Calculations on GaTlCo4Fe2 (space group R-3m) with DFT-r2SCAN yield a largest atomic spin magnetic moment of 3.023 μ_B.
Calculations on Cu2OF2 (space group C2/m) (lattice fixed to that of Sn2OF2) with rev-vdW-DF2 yield a largest atomic spin magnetic moment of 0.649 μ_B.
Calculations on YMnGa3 (space group P4/mmm) with DFT-PBE yield a largest atomic spin magnetic moment of 2.940 μ_B.
With DFT-PBE, we obtain for Co2V9As4 (space group P4/mbm) a largest atomic spin magnetic moment of 0.000 μ_B.
Calculations on Sr6Cr5O15 (space group C2) with DFT-r2SCAN yield a largest atomic spin magnetic moment of 2.530 μ_B.
In experiments on unstrained CsNiCl3 (P63/mmc), the ordered moment is 0.9 μB (for Ni, neutron diffraction). With PBEsol+U, we obtain for cesium nickel chloride (space group P63/mmc) ([0001] axis strained uniaxially by +2.4%) a largest atomic spin magnetic moment of 1.703 μ_B, an E_strained − E_unstrained of 2.193 meV atom⁻¹ and a stress along the uniaxial loading direction (positive for tension) of 1.317 GPa.
With DFT-HSE06, we obtain for Ti2FeMnO6 (space group R3) (at a pressure of 4.5 GPa) a largest atomic spin magnetic moment of 3.904 μ_B.
Calculations on TaTiO4 (space group P-421m) ((001) biaxial strain, ε = -0.75%) with DFT-HSE06 yield a largest atomic spin magnetic moment of 0.860 μ_B.
With DFT-PBE, we obtain for Zn4MnS5 (space group P3m1) (P3m1 chemical order, 20% hetero-pairs) a largest atomic spin magnetic moment of 4.198 μ_B.
With DFT-PBEsol, we obtain for Pt6NiSi (space group P4/mmm) (remark: doubtful) a largest atomic spin magnetic moment of 0.479 μ_B.
Calculations on Li4NbNi3O8 (space group R-3m) with PBE+U yield a largest atomic spin magnetic moment of 1.670 μ_B.
Experimentally, NaNiO2 (monoclinic Jahn-Teller distorted layered structure, C2/m) has an ordered moment of 1 μB (powder, for Ni, neutron diffraction). With AM05, we obtain for sodium nickel oxide (space group P21/c) a largest atomic spin magnetic moment of 0.705 μ_B.
Calculations on Hf2ZrV2O10 (space group R3m) with DFT-PBEsol (remark: doubtful) yield a largest atomic spin magnetic moment of 1.103 μ_B.
With PBE+U, we obtain for NiGdP (space group P63/mmc) a largest atomic spin magnetic moment of 6.950 μ_B.
With DFT-r2SCAN, we obtain for FeHgNa2F7 (space group Ima2) a largest atomic spin magnetic moment of 4.280 μ_B.
As measured, MnTe (P63/mmc) has an ordered moment of 4.35 μB (single crystal, for Mn, single-crystal neutron diffraction at 90 K). With DFT-PBE, we obtain for alpha-manganese telluride a largest atomic spin magnetic moment of 4.134 μ_B, a DOS within ~0.2 eV of EF of 0.166 states/eV per atom and a mean magnitude of the group velocity on the Fermi surface of 2.918 10⁵ m/s.
Calculations on MnGeS2 (space group C2/m) ((001) biaxial strain, ε = -1.5%) with LDA+U yield a largest atomic spin magnetic moment of 4.364 μ_B.
Calculations on BaCaMn2O6 (space group P4/mmm) (+0.5% biaxial strain in the (001) plane) with DFT-PBE (remark: not the ground state) yield a largest atomic spin magnetic moment of 2.441 μ_B, an E_strained − E_unstrained of 0.558 meV atom⁻¹ and an avg. in-plane stress (+ = tension) of 1.466 GPa.
In the lab, V2CdO4 (I41/amd) shows an ordered moment of 1.19 μB (powder, for V). Calculations on V2CdO4 (space group I41/a) with PBE+U yield a largest atomic spin magnetic moment of 1.910 μ_B.
With PBE+U, we obtain for Na2Co4Zn2O7 (space group P42nm) a largest atomic spin magnetic moment of 2.620 μ_B.
Calculations on trirutile cobalt tantalate ([100] axis strained uniaxially by +1.5%) with DFT-PBEsol yield a largest atomic spin magnetic moment of 2.550 μ_B, an E_strained − E_unstrained of 0.952 meV atom⁻¹ and a stress along the uniaxial loading direction (positive for tension) of 1.928 GPa.
Calculations on Mn2BiScO6 (space group R3) ([0001] axis strained uniaxially by +1.2%) with DFT-PBEsol yield a largest atomic spin magnetic moment of 3.974 μ_B, an E_strained − E_unstrained of 0.511 meV atom⁻¹ and a stress along the uniaxial loading direction (positive for tension) of 1.462 GPa.
With DFT-PBE, we obtain for spinel zinc thiochromite ([001] axis strained uniaxially by -1.5%) a largest atomic spin magnetic moment of 2.676 μ_B, an E_strained − E_unstrained of 1.105 meV atom⁻¹ and a stress along the uniaxial loading direction (positive for tension) of -1.300 GPa.
With DFT-PBE, we obtain for Fe8MnZr3 (space group R3m) a largest atomic spin magnetic moment of 3.430 μ_B.
Calculations on a sheet of SnGeRhVTe6 with PBEsol+U yield a largest atomic spin magnetic moment of 2.125 μ_B.
With PBE+U, we obtain for Ir3GdB3Si (space group P63/m) a largest atomic spin magnetic moment of 6.870 μ_B.
Calculations on CrZnCuF6 (space group P-31c) with PBE+U yield a largest atomic spin magnetic moment of 3.000 μ_B.
Calculations on AgCoMnF6 (space group P321) with PBE+U yield a largest atomic spin magnetic moment of 4.080 μ_B.
Calculations on RhVCd3O6 (space group P-1) with PBE+U yield a largest atomic spin magnetic moment of 1.910 μ_B.
Calculations on AsFe2SbO6 (space group R3m) with LDA+U (remark: not the ground state) yield a largest atomic spin magnetic moment of 4.133 μ_B.
Calculations on calcite-type vanadium borate (space group R-3c) (opposite spins on successive (0001) layers) with DFT-r2SCAN yield a largest atomic spin magnetic moment of 1.841 μ_B.
In the lab, CuCrS2 (R3m) shows an ordered moment of 2.37 μB (for Cr, by neutron diffraction). Calculations on CuCrS2 (space group R3m) with DFT-r2SCAN yield a largest atomic spin magnetic moment of 2.826 μ_B.